Computed values

Formula & Space group & Case & Theory & Remark & Result & measured \\
\hline
GaAl3O6 & R-3 & - & r2SCAN+D3(BJ) & doubtful: it includes the strain energy of another functional's geometry & E_form -2.95 eV atom⁻¹ & - \\
Ba₂TiNbO₆ & P4/mmm, no. 123 & - & DFT-LDA & - & V/N 12.8 Å³ per atom & - \\
SrRuO₃ & C2/m, no. 12 & - & MACE-MPA-0 (machine-learned potential) & - & V/N 13.2 Å³ per atom & SrRuO3 (Pnma): volume = 12.08 Å³/atom (diffraction) \\
AlSb & Cmcm, no. 63 & - & DFT (PBEsol) & - & average DOS within approximately ±0.2 eV of the Fermi level 0.334 states/eV per atom; average electron speed at the Fermi level 8.496 10⁵ m/s; GH 28.56 GPa; Hill-averaged Young's modulus 73.30 GPa; relative energy vs. the wurtzite polymorph 112.8 meV per atom & AlSb (F-43m): Young's modulus = 83 GPa (polycrystal, 298 K); AlSb (zincblende, F-43m): shear modulus = 31.1 GPa (isotropic polycrystal average) \\
InGa₂NAs₂ & P3m1, no. 156 & - & DFT (PBE) & - & average DOS within approximately ±0.2 eV of the Fermi level 0.159 states/eV per atom; GH 15.68 GPa; Hill-averaged Young's modulus 43.52 GPa; stiffness matrix element C11 75.63 GPa; stiffness matrix element C12 66.37 GPa; stiffness matrix element C13 40.58 GPa & - \\
MgSnO₂ & Imma, no. 74 & at 2 GPa & PET-MAD-S 1.6+D3(BJ) (machine-learned potential) & - & V/N 15.4 Å³ per atom & - \\
NaYAsBr & R3m, no. 160 & +2% biaxial strain in the (0001) plane, other dimensions held & GW (G0W0@PBEsol) & - & theoretical band gap 3.03 eV & - \\
CaMn₂Pb₂ & I4/mmm, no. 139 & spins alternating (100) planes & WC & - & average DOS within approximately ±0.4 eV of the Fermi level 0.631 states/eV per atom; maximum site-projected spin moment 3.732 μ_B & - \\